[PET-OMat-S (machine-learned potential)] S5Se3Sn2W2 (Cm, #8) (remark: doubtful: it includes the strain energy of another functional's geometry): formation energy from the elements = -0.3 eV atom⁻¹
[r²SCAN+D3(BJ)] Mg2SSe (P3m1, #156), ε_[0001] = +2%, uniaxial: atomic volume = 24 Å³ per atom
[PBE] CrMoSi2 (P21, #4), -2.4% isotropic strain within the (001) plane (remark: doubtful): net magnetic moment μ = 0.3 μB per atom
[LDA] CuZnO2 (P4mm): near-Fermi-level density of states (DOS, window half-width ≈ 0.2 eV) = 0.221 states/eV per atom, ⟨vF⟩ = 5.388 10⁵ m/s
[LDA] HfZrC2 (P4/mmm), on the lattice of HfTiC2: near-Fermi-level density of states (DOS, window half-width ≈ 0.2 eV) = 0.135 states/eV per atom
[PBE] SrLaGaO4 (I4mm), +1% biaxial strain in the (110) plane: calculated minimum direct band gap = 3.515 eV
[PBEsol] Zn2GaSc3O8 (R-3m): atomic volume = 11 Å³ per atom
[PBE] trigonal strontium digermanide: cell parameter a = 4.171 Å, lattice parameter c = 5.197 Å, calculated density = 4.940 g/cm^3, average nearest-neighbor distance = 2.804 Å; vs experimental value: a = 4.104, c = 5.165 Å (experimental value quoted from Evers et al.)
[PBE+D3(BJ)] rhombohedral antimony triiodide (R-3, #148), +3% biaxial strain in (0001), no Poisson relaxation: minimum optical phonon frequency ω_min at the Γ point (imaginary modes negative) = 33.94 cm-1, ⟨ε∞⟩ = 6.967, long-wavelength index of refraction (isotropic average) = 2.639; vs experimental value: unstrained SbI3 (R-3): electronic permittivity 5.3 (in the basal plane), refractive index 2.78 (at 589 nm, 298 K)
[r2SCAN] zinc silicon nitride (P3m1, #156), +2% axial strain along [0001] at fixed cross-section: calculated minimum direct band gap = 0.739 eV
[PBE] Ir2NiPtSi4 (Amm2, #38), -3.6% biaxial strain in (010), no Poisson relaxation: near-Fermi-level density of states (DOS, window half-width ≈ 0.2 eV) = 0.300 states/eV per atom
[LDA] Ge2HfO8Zr (I-4m2, #119): CBM effective mass = 0.51 m0